- Cs₂MnF₆ in Fm3̄m, No. 225, neutral Cs vacancy, 36-atom cell: PBE+U calculated largest gap near E_F 3.534 eV, calculated highest occupied to lowest unoccupied eigenvalue gap 0.000 eV
- CaMg₂As₂ in P3̄m1, No. 164, neutral Ca-on-Mg antisite, 30-atom cell: DFT (PBEsol) calculated largest gap near E_F 1.241 eV, calculated highest occupied to lowest unoccupied eigenvalue gap 1.241 eV
- InGaAl₃N₅ in R3m, No. 160, Pb replacing In, 1 in 4: HSE06 hybrid DFT calculated largest gap near E_F 0.719 eV, calculated highest occupied to lowest unoccupied eigenvalue gap 0.544 eV, total magnetization of the cell 0.998 μ_B, highest spin magnetic moment among all atomic sites 0.288 μ_B
- HfSnSiGeO₈ in Imm2, No. 44: r2SCAN meta-GGA calculated largest gap near E_F 2.671 eV, calculated highest occupied to lowest unoccupied eigenvalue gap 2.671 eV
- InOF in Fddd, No. 70: r2SCAN meta-GGA calculated largest gap near E_F 1.871 eV, calculated highest occupied to lowest unoccupied eigenvalue gap 1.871 eV
- HgZnSiS4 in I-4, Ge substituting for Si, 1 in 8: HSEsol calculated largest gap near E_F 2.680 eV, calculated highest occupied to lowest unoccupied eigenvalue gap 2.680 eV
- PbSnO₃ in R3c, No. 161, neutral Pb-on-Sn antisite, 30-atom cell: revPBE+D3(BJ) calculated largest gap near E_F 1.334 eV, calculated highest occupied to lowest unoccupied eigenvalue gap 1.334 eV [expt.: undoped PbSnO3 (Fd-3m): band gap 2.8 eV (powder, UV-vis diffuse reflectance)]
- HfTiO₄ in Cm, No. 8: PBEsol+U calculated largest gap near E_F 3.412 eV, calculated highest occupied to lowest unoccupied eigenvalue gap 3.412 eV [expt.: HfTiO4 (orthorhombic, Pbcn): optical gap 3.42 eV (film, annealed, indirect allowed transition, XPS Hf:Ti 0.38:0.62, optical absorption)]
- K₅Cl₃Br₂ in R3̄m, No. 166: HSEsol calculated largest gap near E_F 5.746 eV, calculated highest occupied to lowest unoccupied eigenvalue gap 5.746 eV
- GeHf5N8 in Pm, neutral Hf vacancy (site 3 of 5), 28-atom cell: DFT (PBEsol) calculated largest gap near E_F 0.908 eV, calculated highest occupied to lowest unoccupied eigenvalue gap 0.199 eV
- W2SSeTe2 in P3m1, neutral Se vacancy, 24-atom cell: PBE0@PBE calculated largest gap near E_F 1.428 eV, calculated highest occupied to lowest unoccupied eigenvalue gap 1.428 eV
- Ba2HfZrO6 in P4/mmm, Sr substituting for Ba, 1 in 6: DFT (PBEsol) calculated largest gap near E_F 3.297 eV, calculated highest occupied to lowest unoccupied eigenvalue gap 3.297 eV
- BaGa₄Se₇ in Pc, No. 7: HSE06+D3(BJ) calculated largest gap near E_F 2.587 eV, calculated highest occupied to lowest unoccupied eigenvalue gap 2.587 eV [expt.: band gap 2.64 eV]
- Cs₂PtIBr₃ in Amm2, No. 38: r2SCANh calculated largest gap near E_F 2.611 eV, calculated highest occupied to lowest unoccupied eigenvalue gap 2.611 eV
- argutite (GeO₂): HSE06@PBE calculated largest gap near E_F 2.985 eV, calculated highest occupied to lowest unoccupied eigenvalue gap 2.985 eV [expt.: band gap 4.68 eV (rutile, 10 K, optical absorption)]
- Mg₂Pb₂SSe₃ in P1, No. 1: r2SCAN meta-GGA calculated largest gap near E_F 1.187 eV, calculated highest occupied to lowest unoccupied eigenvalue gap 1.187 eV
- Sc₄Se₃Te₃, neutral Se vacancy (6-fold site) in a sheet, 20-atom cell: HSE06 hybrid DFT (remark: doubtful) calculated largest gap near E_F 0.739 eV
- GaIn₃O₆ in R3, No. 146, neutral In vacancy (site 1 of 3), 40-atom cell: r2SCANh calculated largest gap near E_F 1.747 eV, calculated highest occupied to lowest unoccupied eigenvalue gap 0.525 eV, total magnetization of the cell 3 μ_B, highest spin magnetic moment among all atomic sites 0.619 μ_B
- NaSi₂N₃ in Cmc2₁, No. 36, Cd replacing Na, 16.7% Cd: vdW-DF-C09 (remark: doubtful: the moment doesn't fit the electron count, so bands are partly filled on this k-mesh) calculated largest gap near E_F 2.529 eV, calculated highest occupied to lowest unoccupied eigenvalue gap 0.000 eV
- HfZr₃O₈ in I4̄2m, No. 121: SCAN calculated largest gap near E_F 4.660 eV, calculated highest occupied to lowest unoccupied eigenvalue gap 4.660 eV
- Mg₄Zn₃O₇ in R3̄m, No. 166: DFT (PBE) calculated largest gap near E_F 1.818 eV, calculated highest occupied to lowest unoccupied eigenvalue gap 1.818 eV
- CdSbS₂Br in C2/m, No. 12: DFT (PBE) calculated largest gap near E_F 1.635 eV, calculated highest occupied to lowest unoccupied eigenvalue gap 1.635 eV
- InGa₃S₄ in P3m1, No. 156: DFT-LDA calculated largest gap near E_F 1.108 eV, calculated highest occupied to lowest unoccupied eigenvalue gap 1.108 eV
- Y₃LuO₆ in R3, No. 146, La replacing Y (site 1 of 3), 1 in 9: HSE06@PBE calculated largest gap near E_F 6.032 eV, calculated highest occupied to lowest unoccupied eigenvalue gap 6.032 eV